Ca2HoBiO6 (No. 146) | DFT-r2SCAN | formation energy: -2.7 eV/atom
KGaSbH (P3m1) | DFT-HSE06 | theoretical smallest direct band-gap energy Eg,dir: 1.48 eV | mass per unit volume: 3.84 g/cm³
YOBr (P4/nmm) | optB86b-vdW | magnetic moment: 0.0 μB/atom
O3-NaScO2 (No. 166) | DFT-HSE06 | theoretical VBM–CBM gap: 5.9 eV
BiSbI4Cl2 (No. 12) | r²SCAN+D4, averaged at 300 K | mean hole effective mass mh*: 0.93 m₀
NaHfS2 (No. 166) | r²SCAN+rVV10, for the best-conducting or the mean polarisation | photon energy at which the imaginary part of the interband dielectric function reaches 1 (highest-conductivity polarization or polarization average): 2.93 eV | first plasmon energy Ep (best-conducting or mean polarisation): 1.99 eV
Tl3NbO4 (No. 44) | DFT-r2SCAN | magnetic moment: 0.0 μB/atom
KCl3 (No. 4) | DD-r²SCANH | theoretical VBM–CBM gap: 5.4 eV
ScTc2 (No. 227) | isotropic Eliashberg theory in PBEsol | Tc (isotropic Migdal–Eliashberg): 12.7 K [lab value: ScTc2 (P63/mmc): superconducting temperature 10.9 K]
Ca3InS4 (No. 139) | r²SCAN+rVV10 | principal plasma energy ratio ħω_p,mid/ħω_p,max: 1
Pb3Se2Br2 (R-3m) | r²SCAN, averaged at 300 K | mean hole effective mass mh*: 0.48 m₀
CH2N2 (No. 43) | DFT-r2SCAN | magnetic moment: 0.0 μB/atom
Na3VF6 (No. 12) | r²SCAN+U | mass per unit volume: 3.05 g/cm³ | formation energy ΔEcp relative to the most competing phases: 18 meV per atom [lab value: Na3VF6 (cryolite, P21/c): density 3.09 g/cm³ (powder)]
HfZrSeS5 (Pm) | r²SCAN+rVV10 | mean atomic volume: 21 Å3/atom
Bi2CdHfO6 (No. 146), compare: mixture | BEEF-vdW against the same mixture | E(compound) − E(competing-phase mixture) in BEEF-vdW: 21 meV per atom
ZrNI (No. 137), temperature: 300 | Boltzmann equation in PET-MAD, on a structure that the potential relaxed and DFT didn't | coherence (tunnelling) conductivity normalised to total κL at room temperature (BTE, MLIP force constants): 4 % | relative contribution of four-phonon processes to the scattering of heat-carrying modes at room temperature, from the Boltzmann transport equation with a machine-learned potential: 8 % | phonon mean free path at 50% cumulative lattice thermal conductivity at room temperature (BTE, machine-learning potential): 24.1 nm